Compound	Symmetry	System	Functional	Remark	Result	observed
cubic PbZrO3	Pm-3m	-	r2SCAN meta-GGA	-	computed band gap 2.84 eV	-
AgRb<sub>2</sub>SbI<sub>6</sub>	P4/mmm, no. 123	-	WC	-	volume 41.0 Å³/atom	-
NiFe	R-3m, no. 166	-	DFT (PBEsol)	-	density of states within about 0.2 eV of the Fermi level 0.920 states/eV per atom; mean Fermi velocity 3.423 10⁵ m/s; spin polarisation near the Fermi level -60.25 %; largest spin moment on one atom 2.584 μB	NiFe (alloy, Fm-3m): ordered moment 2.6 μB (for Fe, neutron diffuse scattering)
CdMg	P-6m2	-	DFT-LDA	-	density of states within about 0.2 eV of the Fermi level 0.284 states/eV per atom; shear modulus (Hill average) 17.84 GPa; Young's modulus (Hill average) 48.10 GPa; elastic constant C11 67.44 GPa; elastic constant C12 44.00 GPa; elastic constant C13 38.30 GPa	-
Zr<sub>2</sub>SnBaO<sub>6</sub>	P4/mmm, no. 123	-	DFT (PBEsol)	-	density 6.158 g/cm³; mean distance to the nearest neighbour 2.246 Å; lattice constant a 4.162 Å; lattice constant c 8.318 Å; mean distance from the Sn site to its 12 nearest neighbours 2.933 Å	-
Al<sub>7</sub>NiPt<sub>2</sub>Ru<sub>4</sub>	P4mm, no. 99	under uniaxial strain of +1.2% in the [110] direction	r2SCAN meta-GGA	-	computed band gap 0.00 eV	-
In6GaP2As5	R3m	-	PET-MAD-S 1.6 (machine-learned potential)	without LO-TO splitting	highest zone-center phonon 322 cm-1	-
AlGa<sub>2</sub>B<sub>3</sub>N<sub>6</sub>	Amm2, no. 38	-	PBE+D3(BJ)	doubtful	hole mass (harmonic mean over directions) 0.841 m_e	-